DFT results

r²SCAN predicts that tetragonal caesium superoxide (remark: without LO-TO splitting) has a highest-frequency Γ mode without LO–TO splitting of 1192 cm-1. As measured, it has a highest zone-centre phonon of 1137 cm⁻¹ (300 K, Raman).

PBE gives wurtzite cadmium(II) sulfide (biaxially strained by -0.75% in the (0001) plane) (remark: without LO-TO splitting) a highest-frequency Γ mode without LO–TO splitting of 283 cm-1. In the lab, CdS (F-43m) shows a highest zone-centre phonon of 246 cm⁻¹ (film, 4.1 nm, 100 K, in situ resonant Raman).

LDA gives AuBr$_6$Cs$_2$In (Fm-3m) (remark: without LO-TO splitting) a highest-frequency Γ mode without LO–TO splitting of 180 cm-1.

r²SCAN gives Cd$_4$S$_3$Te (P3m1) (remark: without LO-TO splitting) a highest-frequency Γ mode without LO–TO splitting of 290 cm-1.

SevenNet-0 (machine-learned potential) predicts that W2GeSi3 (Cmmm) (-2% uniaxial strain along [100]) (remark: without LO-TO splitting) has a highest-frequency Γ mode without LO–TO splitting of 346 cm-1.

PBE gives In2GaAlSe6 (P-6m2) (remark: without LO-TO splitting) a highest-frequency Γ mode without LO–TO splitting of 332 cm-1.

PET-OMat-S (machine-learned potential) gives a sheet of Ge2SSe (+0.5% biaxial strain in its plane) (remark: doubtful: it relaxed to a cell whose proportions differ from the given one's by over 8%; without LO-TO splitting) a highest-frequency Γ mode without LO–TO splitting of 302 cm-1.

PET-OMAD-S (machine-learned potential) gives an ultrathin sheet of MoSSe (remark: without LO-TO splitting) a highest-frequency Γ mode without LO–TO splitting of 432 cm-1.

MACE-MPA-0 (machine-learned potential) predicts that tetragonal WSi2 (I4/mmm) (-1.5% biaxial strain in the (100) plane, other dimensions held) (remark: without LO-TO splitting) has a highest-frequency Γ mode without LO–TO splitting of 435 cm-1. Experiment gives WSi2 (I4/mmm) a highest zone-centre phonon of 450 cm⁻¹ (film, Raman scattering).

AM05 gives Zr3Ag (Pm-3m) (remark: without LO-TO splitting) a highest-frequency Γ mode without LO–TO splitting of 201 cm-1.

PBEsol gives LiPtInGa (F-43m) (remark: without LO-TO splitting) a highest-frequency Γ mode without LO–TO splitting of 330 cm-1.

r²SCAN predicts that In3AlP4 (P-43m) (+2.4% biaxial strain in the (001) plane, other dimensions held) (remark: without LO-TO splitting) has a highest-frequency Γ mode without LO–TO splitting of 365 cm-1.

SevenNet-0 (machine-learned potential) predicts that In$_3$P$_4$Tl (P3m1) (remark: without LO-TO splitting) has a highest-frequency Γ mode without LO–TO splitting of 322 cm-1.

PBE gives 2H-carborundum (biaxially strained by +1% in the (0001) plane) (remark: without LO-TO splitting) a highest-frequency Γ mode without LO–TO splitting of 809 cm-1. In experiments on unstrained SiC (3-layer polytype, F-43m), the highest zone-centre phonon is 795 cm⁻¹ (Raman).

PET-OMat-S (machine-learned potential) predicts that AlC$_2$V$_3$ (P6$_3$/mmc) (remark: without LO-TO splitting) has a highest-frequency Γ mode without LO–TO splitting of 720 cm-1.

MACE-MPA-0 (machine-learned potential) gives chromium(III) tantalate (CrTaO$_4$) (Cmmm) (biaxially strained by -2% in the (001) plane) (remark: without LO-TO splitting) a highest-frequency Γ mode without LO–TO splitting of 840 cm-1.

MACE-MPA-0+D3(BJ) (machine-learned potential) gives HfPtS$_4$ (P2/m) (under uniaxial strain of -1.5% in the [001] direction) (remark: without LO-TO splitting) a highest-frequency Γ mode without LO–TO splitting of 343 cm-1.

PBE+D3(BJ) predicts that WMoSe4 (P-6m2) (+3.6% biaxial strain in the (0001) plane) (remark: without LO-TO splitting) has a highest-frequency Γ mode without LO–TO splitting of 337 cm-1.

SevenNet-0+D3(BJ) (machine-learned potential) gives B1 strontia (under 10 GPa pressure) (remark: without LO-TO splitting) a highest-frequency Γ mode without LO–TO splitting of 262 cm-1. Measurements on SrO (Fm-3m) at ambient pressure find a highest zone-centre phonon of 224.2 cm⁻¹ (TO mode).

PET-OMat-S (machine-learned potential) predicts that NiW (R-3m) (remark: without LO-TO splitting) has a highest-frequency Γ mode without LO–TO splitting of 215 cm-1.

MACE-MPA-0 (machine-learned potential) predicts that HfVN2 (P4/mmm) (remark: not the ground state; without LO-TO splitting) has a highest-frequency Γ mode without LO–TO splitting of 464 cm-1.

PBE predicts that Mg2PbAsBr3 (P4/mmm) (remark: without LO-TO splitting) has a highest-frequency Γ mode without LO–TO splitting of 177 cm-1.

PBE predicts that an ultrathin sheet of germanium(II) sulfide (GeS) (biaxial in-plane strain ε = -2%) (remark: without LO-TO splitting) has a highest-frequency Γ mode without LO–TO splitting of 328 cm-1.

PBEsol predicts that NiSiV (F-43m) (remark: without LO-TO splitting) has a highest-frequency Γ mode without LO–TO splitting of 337 cm-1.